Simulation summary

formula, space group, case, functional, remark, result, observed
cubic Li3Sb, -, -, hybrid DFT (HSE06), -, calculated direct band gap 3.13 eV; D_calc 3.42 g/cm3; energy relative to competing phases -82 meV atom⁻¹, "density = 3.29 g/cm³ (β); Li3Sb (Fm-3m): smallest direct gap = 3.1 eV (film, optical)"
PoSeS, No. 156, "gap: HSE06, wavelength: 589, thickness: 500", "an independent-particle absorption spectrum (r²SCAN+rVV10, shifted to HSE06's gap)", -, calculated offset of the absorption edge above Eg 0.44 eV; spread in the absorption edge across light polarizations 0.20 eV; optical absorption coefficient α at 589 nm 16.66 per μm; maximum theoretical power conversion efficiency (PCE) of a solar absorber layer 500 nm thick 21.9 %, -
KOs2O6H, No. 9, -, r²SCAN+rVV10, -, magnetization M 0.0 μ_B/atom, -
SbCl3F2, I4, -, r²SCAN+D4, -, magnetization M 0.0 μ_B/atom, -
LiMnP, Pnma, -, DFT (r2SCAN), -, ΔEf -0.8 eV/atom, -
ZnPdMn, No. 107, -, DFT (r2SCAN), -, maximum on-site magnetic moment 4.00 μB; μ_0M_s 1.11 T; magnitude of the spin polarisation P at the Fermi energy 3 %; energy advantage of parallel spin alignment over the best alternative arrangement 67.2 meV per magnetic atom, -
CdGeN2, No. 122, -, AFQMC on cohesion (with the RPA's size correction), -, atomisation energy per atom calculated with AFQMC 3.82 eV/atom; fraction of the cohesive energy due to electron correlation 56 %, -
SrMnAsF, P4/nmm, -, DFT (r2SCAN), -, atomic volume 19 Å3/atom, -
Cr2AlC MAX phase, P63/mmc, -, DFT (r2SCAN), -, magnetization M 0.0 μ_B/atom, -
RuKO3, No. 148, -, DFT (r2SCAN), -, magnetization M 0.2 μ_B/atom, -
FeMnLiF6, No. 149, -, r²SCAN+U, -, atomic volume 11 Å3/atom, -
V3ZrBa4O12, No. 99, -, DFT (r2SCAN), -, magnetization M 0.0 μ_B/atom, -
Np3K2O10, No. 139, -, DFT (r2SCAN), -, magnetization M 0.0 μ_B/atom, -
InPtCe, No. 62, -, DFT (PBE), -, atomic volume 23 Å3/atom, -
Ag2PdCl4, Cmce, -, hybrid DFT (HSE06), -, calculated band gap 2.3 eV, -
HfGeTe4, No. 36, -, r²SCAN+rVV10, -, atomic volume 30 Å3/atom, "volume = 29.03 Å³/atom (290 K, diffraction)"
SrLiSi3, No. 107, -, DFT (r2SCAN), -, ΔEf -0.2 eV/atom, -
Al5Ba4Ge3, No. 187, -, DFT (r2SCAN), -, magnetization M 0.0 μ_B/atom, -
Fe4SrBa3O10, No. 5, -, DFT (r2SCAN), -, magnetization M 0.0 μ_B/atom, -
CoEr2BaO5, No. 71, -, DFT (PBE), 4f moments left out, magnetization M 0.0 μ_B/atom, -
VCuBaSe4, No. 85, -, hybrid DFT (HSE06), -, calculated band gap 1.4 eV, -
Hg3Rb2Se4, No. 72, -, r²SCAN+rVV10, -, atomic volume 30 Å3/atom, -
Ni4Hf3Sb4, No. 121, -, hybrid DFT (HSE06), -, calculated band gap 0.8 eV, -
ZnV2O6, C2, -, DFT (r2SCAN), -, D_calc 2.21 g/cm3; energy relative to competing phases 42 meV atom⁻¹; cohesive energy per atom 5.38 eV/atom, -
MgH4TeO6, No. 1, -, r²SCAN+rVV10, -, calculated direct band gap 3.67 eV, -
Ti4MnN5, No. 139, -, DFT (r2SCAN), -, ΔEf -1.7 eV/atom, -
UGaGdO6, No. 4, -, DFT (r2SCAN), -, atomic volume 14 Å3/atom, -
VRbCl3, No. 221, -, r²SCAN+U, -, modulus of rigidity 23 GPa; E 58 GPa, -
Be2EuLi2Si2, No. 166, -, r²SCAN+rVV10, -, calculated band gap 0.0 eV, -
BaZnC2O6, No. 176, -, DFT (r2SCAN), -, D_calc 4.30 g/cm3; cohesive energy per atom 5.57 eV/atom, -
Mg3Y5, No. 229, -, DFT (PBE), -, ΔEf 0.0 eV/atom, -
ScCu3S3, No. 194, -, hybrid DFT (HSE06), -, magnetization M 0.0 μ_B/atom, -